Computed values

ordered In0.6Ga0.4As0.4Sb0.6 (R3m) / DFT (r2SCAN) (remark: without LO-TO splitting) / top optical phonon 246 cm⁻¹
GeS2 (I-42d), ε = +2.4% along [110], all other strain components zero / DFT (r2SCAN) (remark: without LO-TO splitting) / top optical phonon 401 cm⁻¹
SrAg2Se2 (P-3m1) / hybrid DFT (HSE06) (remark: without LO-TO splitting) / top optical phonon 160 cm⁻¹
As2SiZn (R3m), (11-20) in-plane biaxial strain of +2%, no out-of-plane cell relaxation / PET-MAD-S 1.6 (machine-learned potential) (remark: without LO-TO splitting) / top optical phonon 433 cm⁻¹
ordered GaTe0.75Se0.25 (P3m1) / DFT (LDA) (remark: without LO-TO splitting) / top optical phonon 298 cm⁻¹
zircon-type O4VY / MACE-MPA-0+D3(BJ) (machine-learned potential) (remark: without LO-TO splitting) / top optical phonon 881 cm⁻¹ [experimental value: highest zone-centre phonon 891 cm⁻¹ (powder, FT-Raman)]
Ag3CrS4 (P-43m), cell parameters taken from CrAg3Se4 / PET-OMat-S (machine-learned potential) (remark: without LO-TO splitting) / top optical phonon 382 cm⁻¹
ordered In0.5Ga0.5BAs2 (Amm2) / DFT-PBEsol (remark: without LO-TO splitting) / top optical phonon 589 cm⁻¹
OsOI2 (Immm) / HSE06+D3(BJ) (remark: without LO-TO splitting) / top optical phonon 828 cm⁻¹
ordered Cd0.25Zn0.75Se0.25Te0.75 (Amm2) / Stillinger-Weber (force field) (remark: without LO-TO splitting) / top optical phonon 297 cm⁻¹
BeS5Zn4 (I-4m2) / DFT (r2SCAN) (remark: without LO-TO splitting) / top optical phonon 564 cm⁻¹
AsCu3Se4 (I-42m) / DFT (r2SCAN) (remark: without LO-TO splitting) / top optical phonon 227 cm⁻¹